Calculated properties

We ran vdW-DF-cx on AgAuCu2Co2Sn2 (space group Pmmm) (2/2 superlattice) and found that its calculated E_gap is 0.00 eV.
When BaMg2AuCd (space group I4mm) is calculated with SevenNet-0 (machine-learned potential) (remark: doubtful: it relaxed to a cell whose proportions differ from the given one's by over 8%), the G_VRH is 10.69 GPa, the Hill-averaged Young's modulus is 29.14 GPa, the c11 is 51.12 GPa, the c12 is 24.26 GPa, the c13 is 31.83 GPa and the c33 is 42.35 GPa.
We ran mBJ on MgZnPN3 (space group Cm) (1/1 superlattice) and found that its average electron effective mass is 0.39 m₀.
When bct Sn (space group I4/mmm) is calculated with PET-OMat-S (machine-learned potential) (remark: doubtful: it relaxed to a cell whose proportions differ from the given one's by over 8%), the V/N is 27.9 A^3/atom. Measurements on it find a volume of 29.51 Å³/atom (diffraction).
We ran HSE06 on SnGeSe4 (space group P2221) (4 + 4 superlattice) and found that its calculated E_gap is 2.38 eV.
When CaZnBiH (space group P3m1) is calculated with r²SCAN, the hole effective mass (harmonic mean over directions) is 0.111 m₀.
When CaAuZn (space group Pnma) is calculated with PBEsol, the density of electronic states g(E) within roughly 0.4 eV on either side of the Fermi level is 0.524 states/eV per atom, the G_VRH is 20.52 GPa, the Hill-averaged Young's modulus is 56.05 GPa, the Γ-point frequency of the computational cell's topmost phonon branch is 206.3 1/cm, the Poisson's ratio from the Hill-averaged bulk and shear moduli is 0.366 and the longitudinal sound velocity v_l (polycrystalline) is 3.450 km s⁻¹.
When A15 Nb3Ge (space group Pm-3n) is calculated with vdW-DF-cx, the density of electronic states g(E) within roughly 0.4 eV on either side of the Fermi level is 1.140 states/eV per atom.